MACE-MPA-0 (machine-learned potential) predicts that a Zr-for-Ti substitution (Zr_{Ti}) (3-fold site) in alpha-AlC₂Ti₃ (sublattice concentration 1/24) has a substitution energy of 0.5 eV.
DFT-LDA predicts that the (111) antifluorite Li₂S surface (6.6 Å thick film) has a computed smallest direct gap of 3.461 eV.
r²SCAN+D3(BJ) gives rhombohedral AsHf₁₂S₂₀Se₃ (space group R3, #146) a largest spin moment on one atom of 0.276 μB.
DFT (PBEsol) gives CoPtGeSi (space group P21) a lattice constant a of 4.484 Å, a lattice constant b of 4.441 Å, a lattice constant c of 5.504 Å, a density of 10.78 g/cm³, a mean distance to the nearest neighbour of 2.353 Å and a β of the conventional cell of 94.61 °.
DFT (PBE) gives the neutral Al vacancy (V_{Al}) in cubic AgAl₂Pd (space group Fm3̄m, #225) (cell size N_atoms = 32) a density of states within about 0.4 eV of the Fermi level of 0.254 states/eV per atom.
DFT-LDA gives Sn9Se16Cl2 (space group R3m) (far pair) (remark: doubtful: it includes the strain energy of another functional's geometry) an interaction energy of the pair (negative for attraction) of -0.030 eV.
r2SCAN meta-GGA predicts that a neutral Na vacancy (4-fold site) in Na3BN2 (space group P21/c) (24-atom cell, from the pure elements) has a defect formation energy of 2.7 eV.
In the lab, bulk Bi2Se2Te (alloy, R-3m) shows a band gap of 0.25 eV (ARPES at 10-80 K). DFT-LDA predicts that a sheet of skippenite (Bi2Se2Te) (space group R-3m) (1 layer) has a computed band gap of 1.0 eV.
Experimentally, PdS (P42/m) has a volume of 17.07 Å³/atom (diffraction). MACE-MPA-0 (machine-learned potential) predicts that tetragonal PdS (space group P4₂/mmc, #131) has a volume of 19 Å³ per atom.
DFT (PBE) predicts that the neutral In vacancy (V_{In}) in spinel In₂O₄Zn (space group Fd3̄m, #227) (cell size N_atoms = 28) has a net spin moment of the cell of 3 μB and a largest spin moment on one atom of 0.429 μB.
PET-OMAD-S (machine-learned potential) predicts that the (100) Pt2Mo-type Ni₂V surface (3.8 Å thick film) has a surface energy of 2.9 J/m².
PBEsol+D3 gives monoclinic AgKO₃Si (space group C2/c, #15) a volume of 14 Å³ per atom.
PBE+D3 predicts that the (0001) β-N₄Si₃ surface (7.3 Å thick film) has an ionization potential of 5.8 eV.
PET-OMat-S (machine-learned potential) gives orthorhombic ordered W₀.₅Mo₀.₅Ge₀.₅Si₁.₅ (space group Amm2, #38) a lowest optical phonon at the zone centre (negative if imaginary) of 151.7 cm⁻¹.
r²SCAN+D3(BJ) predicts that CuSnO2 (space group P4mm) has a volume of 16 Å³ per atom.
DFT (PBE) predicts that the (112̄0) trigonal Ge₂SeSnTe₂ surface (space group P3m1, #156) (4.2 Å thick film) has a surface energy of 0.2 J/m².